Calculated properties

* RuWO5 (space group I4mm): PBE magnetization M 0.01 μB per atom
* triclinic RbK3VO4 (space group P-1): PBE+U magnetization M 0.11 μB per atom
* tetragonal PtNiSi (space group I-4m2), same cell size and shape as PtPdSi: PBEsol magnetization M 0.00 μB per atom
* FeAs (space group P63/mmc): WC (remark: not the ground state) magnetization M 0.41 μB per atom
* tetragonal Sr2AuCrO4 (space group P4/mmm): PBEsol (remark: not the ground state) magnetization M 0.49 μB per atom
* beta-Fe2PO5: PBE magnetization M 0.00 μB per atom
* CoNiSi (space group P63/mmc), on the lattice of PdNiSi: revPBE magnetization M 0.37 μB per atom
* MnNi3Al2 (space group I4/mmm), I4/mmm order with 67% unlike pairs: PBEsol magnetization M 0.66 μB per atom
* tetragonal PbSrRu2O6 (space group P4mm), same cell size and shape as PbSrSn2O6: LDA magnetization M 0.31 μB per atom
* rutile FeF2, (001)-plane biaxial strain: +1%: PBE+D2 magnetization M 0.00 μB per atom; vs measured: FeF2 (amorphous): saturation moment per atom 1.3 μB (film, approximate; saturated at high field, below 21 K, magnetization)
* cubic LaMnO3: PBE magnetization M 0.73 μB per atom
* tetragonal NbNiCo2 (space group P4/mmm): LDA magnetization M 0.07 μB per atom
* rhombohedral SrCo2Ti2O8 (space group R-3): PBE+U magnetization M 0.00 μB per atom
* orthorhombic SrEu (space group Cmmm), shear strain of +4.5% between the [010] and [001] directions: PBE+D3(BJ)+U magnetization M 0.00 μB per atom
* hexagonal Mn3B3C (space group P6_3/mmc): PBE magnetization M 0.74 μB per atom
* hexagonal MnPtGa (space group P6_3/mmc), (0001)-plane biaxial strain: -1.6%: TPSS magnetization M 1.10 μB per atom; vs measured: unstrained MnPtGa (P63/mmc): saturation moment per atom 1.1 μB (single crystal, 2 K, SQUID-VSM magnetometry)
* hexagonal Co3NiCu3Zn (space group P-6m2): PBEsol magnetization M 0.62 μB per atom
* monoclinic Zr4Cr3N7 (space group C2/m): PBEsol magnetization M 0.51 μB per atom
* NbCoCu (space group Imma), +1.6% biaxial strain in the (001) plane, other dimensions held: r2SCAN magnetization M 0.62 μB per atom
* tetragonal CsKV2F8 (space group P4/nmm): PBE+U magnetization M 0.00 μB per atom
* B8 FeO (space group P6_3/mmc), under uniaxial strain of +4.5% in the [11-20] direction: HSE06 magnetization M 0.00 μB per atom
* LiFeS2 (space group C2/m), +3% biaxial strain in the (001) plane: PW91 magnetization M 0.00 μB per atom
* orthorhombic ZrCoH3 (space group Cmcm): rSCAN magnetization M 0.27 μB per atom
* ZrV3O8 (space group C2/m), -1% uniaxial strain along [010]: PBE magnetization M 0.25 μB per atom